With GW (G0W0@PBEsol), we obtain for 1T-hafnium diselenide in P-3m1 (+3% (0001) biaxial strain, out-of-plane dimension fixed) a calculated electronic band gap of 1.11 eV. In experiments on unstrained HfSe2 (CdI2-type layered hexagonal, P-3m1), the band gap is 1.22 eV (single crystal, 300 K, optical absorption).

With DFT (r2SCAN), we obtain for W2GeSi3 in Pm (+1.5% uniaxial strain along [001]) a cell parameter a of 4.552 Å, a lattice constant b of 4.578 Å, a lattice parameter c of 8.053 Å, a mass density of 10.38 g/cc, an avg. NN distance rNN of 2.601 Å and a shortest Si nearest-neighbour distance of 2.565 Å.

With DFT (PBEsol), we obtain for Mo3Ir3Ge2Si in P-6 (lattice fixed to that of Mo3Co3Ge2Si) an electronic density of states near the Fermi level (within about 0.2 eV) of 0.815 states/eV per atom.

With WC, we obtain for TaNbC in P2_1/m (remark: doubtful: it includes the strain energy of another functional's geometry) an energy relative to the ordered Pm structure of 1.475 meV/atom.

With MACE-MPA-0 (machine-learned potential), we obtain for Fe2CoPd in Pmmm (-1.5% (010) biaxial strain, out-of-plane dimension fixed) an elastic strain energy of 6.830 meV/atom and a mean in-plane normal stress in the tension-positive convention of -5.840 GPa.

Calculations on BaCl2 (barium chloride) in P-62m (uniaxial ε_[0001] = -3%, ε⊥ = 0) with DFT (PBEsol) (remark: without LO-TO splitting) yield a highest-frequency Γ mode without LO–TO splitting of 228 cm-1.

Calculations on AuAg2CuIn12 in Pmm2 with DFT (r2SCAN) yield a mean atomic volume of 24.5 Å³ per atom.

Calculations on Hf2Ag in I4/mmm with MACE-MPA-0 (machine-learned potential) yield a lowest q = 0 optical phonon frequency ν_opt (minus sign if imaginary) of 104.6 cm-1.

Calculations on RbScTa2O6 in I-42m with DFT (PBE) (remark: doubtful: it includes the strain energy of another functional's geometry) yield an E_form of -2.49 eV per atom.

With GFN1-xTB (tight binding), we obtain for Sn2Si3CGe4 in R3m (remark: without LO-TO splitting) a highest-frequency Γ mode without LO–TO splitting of 557 cm-1.

With hybrid DFT (HSE06), we obtain for AlN in F-43m a calculated electronic band gap of 4.57 eV. Measurements on AlN (F-43m) find a band gap of 5.34 eV (zinc blende, indirect).

With DFT (r2SCAN), we obtain for MgSiP2O8 in Amm2 a cell parameter a of 5.687 Å, a lattice constant b of 6.159 Å, a lattice parameter c of 6.928 Å, a mass density of 3.317 g/cc and an avg. NN distance rNN of 1.581 Å.

With DFT (LDA), we obtain for KCdSb in P4/nmm ((001)-plane biaxial strain: -2%) (remark: doubtful: the k-mesh, or the interpolation on it, may be too coarse) a lowest q = 0 optical phonon frequency ν_opt (minus sign if imaginary) of 27.48 cm-1.

With DFT (r2SCAN), we obtain for ZrSiO4 (zirconium silicate) in P-6m2 an electron band mass of 0.67 m_0.

Calculations on MgGeO2 in P4/nmm with vdW-DF-cx yield a mean atomic volume of 15.6 Å³ per atom.

Calculations on gray selenium with r2SCAN+D3(BJ) yield a mass density of 4.856 g/cc, an avg. NN distance rNN of 2.384 Å, a lattice parameter c of 5.022 Å and a shortest interatomic distance involving Se of 2.384 Å. In experiments on it, the density is 4.79 g/cm³ (α, blue, hexagonal, 293 K) and a = 4.366, c = 4.954 Å (gray hexagonal).

With DFT (r2SCAN), we obtain for FeCr2PtO6 in Cmmm a magnetic moment of 1.02 Bohr magnetons per atom.

With DFT (PBEsol), we obtain for breithauptite (nickel antimonide) in P6_3/mmc an electronic density of states near the Fermi level (within about 0.2 eV) of 0.574 states/eV per atom and a mean Fermi speed of 6.182 10⁵ m/s.

Calculations on HfZrSe3Te in P3m1 (+1% biaxial strain in the (0001) plane) with r2SCAN+D3(BJ) yield a mean atomic volume of 27.0 Å³ per atom.

Calculations on a sheet of GeSnS2Se2 (+2.4% uniaxial strain along a shortest lattice vector, other dimensions held) with DFT (LDA) yield a valence band maximum below the vacuum level of 6.35 eV.

With PBE+D3(BJ), we obtain for SnSSe in P3m1 (lattice fixed to that of GeSSe) an avg. NN distance rNN of 2.569 Å and a ⟨d⟩ from the Sn site to its 6 NNs of 2.584 Å.

Calculations on gamma''-NbNi3 with DFT (PBE) (remark: doubtful) yield a c-axis resistivity scaling figure of merit (ρ0λ) of 19.79 10⁻¹⁶ Ω m².

Calculations on Sr2TiBiO6 in P4/mmm with SevenNet-0 (machine-learned potential) yield an E_form of -2.40 eV per atom.

With PET-OMAD-S (machine-learned potential), we obtain for ordered Ga0.75Al0.25N in Pmc2_1 (+1.5% [100] uniaxial strain) a mean atomic volume of 11.2 Å³ per atom.